Simulation summary

We ran HSE06 on TiHfO4 [#65] (+1.6% (001) biaxial strain) and found that its calculated minimum direct band gap is 3.823 eV.

We ran PBEsol on a sheet of As2O3 and found that its calculated minimum direct band gap is 4.351 eV.

When ScInGa2O6 [#146] (+1.5% (0001) biaxial strain) is calculated with r2SCAN, the calculated minimum direct band gap is 3.336 eV.

When Be2C [Fm-3m] (+2.4% biaxial strain in the (110) plane, other dimensions held) is calculated with HSE06@PBE, the calculated minimum direct band gap is 4.623 eV.

When TiNbNO3 [P21] (on the lattice of ZrNbNO3) is calculated with PBEsol, the calculated minimum direct band gap is 2.102 eV.

We ran LDA on AlIn3O6 [#146] (-1% (10-10) biaxial strain) and found that its calculated minimum direct band gap is 1.562 eV.

When GeSiO4 [#65] (-1.5% (001) biaxial strain) is calculated with GW (G0W0 from PBE), the calculated minimum direct band gap is 5.816 eV.

We ran PBEsol on Al2GaP3 [#9] and found that its calculated minimum direct band gap is 1.806 eV.

We ran TPSS on BiNbO4 [#119] (under 5 GPa) and found that its calculated minimum direct band gap is 1.642 eV. As measured, BiNbO4 (P-1) has an optical gap of 3.36 eV (at an unstated temperature, by diffuse reflectance, on a polycrystal).

We ran GW (G0W0 from PBE) on B3 BeS and found that its calculated minimum direct band gap is 7.284 eV.

We ran LDA on TiO2 [#154] and found that its calculated minimum direct band gap is 3.517 eV. As measured, TiO2 (anatase, I41/amd) has a smallest direct gap of 3.5 eV.

When Rb2KInF6 [#225] (+1.2% (001) biaxial strain) is calculated with HSE06@PBE, the calculated minimum direct band gap is 7.693 eV.

When a 2D sheet of Pt4SeS7 (+0.5% in-plane biaxial strain) is calculated with HSE06@PBE, the calculated minimum direct band gap is 2.647 eV.

We ran HSE06@PBE on LuYAl2O6 [P4/mmm] and found that its calculated minimum direct band gap is 5.518 eV.

When BaCaTi2O6 [#123] is calculated with optB86b-vdW, the calculated minimum direct band gap is 2.037 eV.

When Pb2ZrSnO6 [#160] is calculated with PBE, the calculated minimum direct band gap is 3.014 eV.